Simulation summary

We ran r2SCAN on Ge13Y5 (Cmme) and found that its bulk elastic modulus is 76 GPa.
When CuInMgTe3 (Cm) is calculated with Boltzmann equation in r2SCAN+rVV10, the relative coherence contribution to the lattice thermal conductivity at 300 K (BTE, r2SCAN) is 0.69 %, the κph anisotropy ratio (max/min, 300 K, r2SCAN-BTE) is 1.31, the lattice contribution to the thermal conductivity along the least conducting axis at 300 K, calculated by solving the BTE with the r²SCAN functional is 5.50 W/(m·K), the mean fractional phonon linewidth at T = 300 K from r²SCAN Boltzmann transport calculations is 1.36 % and the average lattice thermal conductivity at 300 K from the Boltzmann transport equation with r2SCAN is 6.19 W/(m·K).
When I8K6Sr (Fm-3m) (temperature: 300) is calculated with Boltzmann equation in PET-MAD, on a structure that the potential relaxed and DFT didn't, the MLIP-BTE average phonon linewidth normalized by frequency at 300 K is 5.49 %.
When Li8(NO3)6(O2) (P21/c) is calculated with r2SCAN+rVV10, the net magnetization is 0.00 μ_B/atom.
We ran PBEsol on the (100) surface plane of lanthanum monoxide (LaO) (Fm-3m) and found that its surface energy σ is 0.90 J/m².
When the (100) surface plane of O3Rb2Sn2 (Pnma) is calculated with r2SCAN, the E_vac − E_VBM is 3.83 eV.
When Ge2Li2Te3 (R-3m) is calculated with r2SCAN, the mass density is 5.10 g/cm^3, the formation energy with respect to competing phases is 106 meV/atom and the E_coh is 2.98 eV atom⁻¹.
We ran r2SCAN on CrGe2Hf2N8Ta (P2221) and found that its V/N is 11.4 A^3/atom.
We ran r2SCAN on B4CaMn (Cmmm) and found that its heat of formation is -0.43 eV atom⁻¹.
We ran r2SCAN on Y3C12As2 (P-3m1) (spin-orbit: if heavy) and found that its lowest principal resistivity ρ_min at 300 K (phonon scattering only) is 12.81 μΩ cm, its electrical resistivity anisotropy ratio (max/min) is 2.90, its r2SCAN Ziman electron-phonon resistivity at 77 K, SOC-corrected where applicable is 2.18 μΩ cm, its temperature coefficient of the phonon-limited resistivity at 300 K (r2SCAN, with any spin-orbit correction) is 0.443 % per K, its Drude relaxation time at 300 K (r2SCAN, with any spin-orbit correction) is 18.7 fs and its bare plasma frequency from the r2SCAN functional, after any correction for spin-orbit effects is 3.99 eV.
We ran r2SCAN on F6Mg2Zn (Pnnm) and found that its modulus of elasticity in shear is 48 GPa and its modulus of elasticity is 126 GPa.
When the (21-30) surface plane of calcium diboride (CaB2) (P6/mmm) is calculated with r2SCAN, the surface energy σ is 0.99 J/m².
When CsO2V (I-42d) is calculated with r2SCAN+U, the modulus of elasticity in shear is 19 GPa and the modulus of elasticity is 52 GPa.
We ran Boltzmann equation in r2SCAN+rVV10 on Al2Au3CuGa2Te8 (P2) (remark: relaxed again to an a axis 11% shorter than its try's) and found that its relative coherence contribution to the lattice thermal conductivity at 300 K (BTE, r2SCAN) is 14.31 %, its κph anisotropy ratio (max/min, 300 K, r2SCAN-BTE) is 3.36, its lattice contribution to the thermal conductivity along the least conducting axis at 300 K, calculated by solving the BTE with the r²SCAN functional is 0.27 W/(m·K), its mean fractional phonon linewidth at T = 300 K from r²SCAN Boltzmann transport calculations is 7.02 % and its average lattice thermal conductivity at 300 K from the Boltzmann transport equation with r2SCAN is 0.67 W/(m·K).
We ran PBEsol on the (211) surface plane of B2Nb2Re (P4/mbm) and found that its surface energy σ is 3.42 J/m².
When AlB2CrV (Cmcm) is calculated with PBEsol, the bulk elastic modulus is 224 GPa.
We ran r2SCAN+rVV10 on cubic antiperovskite Ca3GeO and found that its heat of formation is -1.78 eV atom⁻¹.
When calcium titanium silicate (CaTiSiO5) (C2/c) is calculated with HSE06, the computed smallest valence-to-conduction band separation at the same k-point is 4.84 eV, the mass density is 3.54 g/cm^3 and the formation energy with respect to competing phases is -15 meV/atom. Experimentally, it has a density of 3.53 g/cm³ (titanite, calculated from X-ray cell).
We ran r2SCAN on Al2Si7C7N2 (P3m1) (temperature: 300, grain: 20) and found that its maximum directional lattice thermal conductivity at 300 K from the Boltzmann transport equation with r2SCAN is 284.93 W/(m·K), its mean κ_lat at 300 K with no phonon–isotope scattering (r2SCAN phonon BTE) is 277.07 W/(m·K), its relative weight of four-phonon processes in the scattering of heat-conducting phonons at 300 K (r2SCAN Boltzmann transport) is 1.3 %, its phonon mean-free-path at a normalised accumulated thermal conductivity of 0.5 at 300 K (Peierls–Boltzmann equation, r²SCAN) is 236.6 nm, its lattice thermal conductivity along the a axis at 300 K from the Boltzmann transport equation with r2SCAN is 284.93 W/(m·K) and its κ_lat,b (300 K, BTE, r2SCAN) is 284.93 W/(m·K).
When Sn3As4 (P-43m) (temperature: 900, bands: hse06, carriers: electrons, doping: 19) is calculated with strained cells' levels (r2SCAN, without spin-orbit coupling), the electron DP constant is 4.0 eV.
We ran r2SCAN+rVV10 on Cd3O2Se (Cmcm) and found that its V/N is 17.3 A^3/atom.
When Ba4CrLiO12Re2 (R-3m) is calculated with r2SCAN+U, the modulus of elasticity in shear is 64 GPa and the modulus of elasticity is 165 GPa.
When the (10-11) surface plane of holmium digallide (HoGa2) (P6/mmm) is calculated with r2SCAN, the work function φ is 4.16 eV.
We ran r2SCAN on CdCsPrS3 (Cmcm) (remark: 4f levels left out) and found that its computed smallest valence-to-conduction band separation at the same k-point is 3.02 eV.
We ran r2SCAN on CaO6PtSn2 (Cmmm) (temperature: 300) and found that its relative weight of four-phonon processes in the scattering of heat-conducting phonons at 300 K (r2SCAN Boltzmann transport) is 5.4 % and its phonon mean-free-path at a normalised accumulated thermal conductivity of 0.5 at 300 K (Peierls–Boltzmann equation, r²SCAN) is 92.0 nm.
We ran HSE06, on the structure from r2SCAN+rVV10, of the electrons alone, at long wavelengths on alpha-molybdenum ditelluride and found that its index of refraction calculated with HSE06 is 3.855 and its birefringence at the HSE06 level is 1.382. In the lab, it shows a refractive index of 4.84 (2H, at 1550 nm, in the basal plane, spectroscopic ellipsometry) and a size of the birefringence of 1.54 (roughly, negative, for light of 1,550 nm, by spectroscopic ellipsometry, on exfoliated multilayer flakes).
When Cd2F7Ga (P21/c) is calculated with r2SCAN, the heat of formation is -2.63 eV atom⁻¹.
When calcium plumbate (Ca2PbO4) (Pbam) is calculated with r2SCAN+rVV10, the mass density is 6.10 g/cm^3, the formation energy with respect to competing phases is -46 meV/atom and the E_coh is 5.11 eV atom⁻¹.
When BiK2Sc5Te10 (C2/m) (temperature: 300) is calculated with Boltzmann equation in PET-MAD, on a structure that the potential relaxed and DFT didn't, the Tr(κL)/3 at 300 K (BTE, ML interatomic potential) is 1.01 W/(m·K), the phonon thermal conductivity in the direction of highest conductivity at 300 K from Boltzmann transport calculations with an ML potential is 1.66 W/(m·K), the lowest directional lattice thermal conductivity at 300 K from the Boltzmann transport equation with a machine-learning interatomic potential is 0.45 W/(m·K), the max-to-min anisotropy ratio of the phonon thermal conductivity at 300 K from BTE calculations with a machine-learned force field is 3.67, the average lattice thermal conductivity without isotope scattering at 300 K from the Boltzmann transport equation with a machine-learned interatomic potential is 1.02 W/(m·K) and the MLIP-BTE average phonon linewidth normalized by frequency at 300 K is 2.68 %.
We ran r2SCAN+U on Cs4KNiO4 (Pbca) (remark: the magnetic order is undecided) and found that its maximum atomic magnetic moment μ_max is 1.85 Bohr magnetons, its magnetization is 0.00 T and its E(lowest non-FM order) − E(FM) is 0.0 meV per magnetic atom.
When Cs4Zn7Ga3Sb13 (R3c) is calculated with r2SCAN, the mass density is 5.71 g/cm^3, the formation energy with respect to competing phases is -5 meV/atom and the E_coh is 2.35 eV atom⁻¹.
When silicon diphosphide (SiP2) (Pnnm) is calculated with r2SCAN, the modulus of elasticity in shear is 74 GPa and the modulus of elasticity is 183 GPa.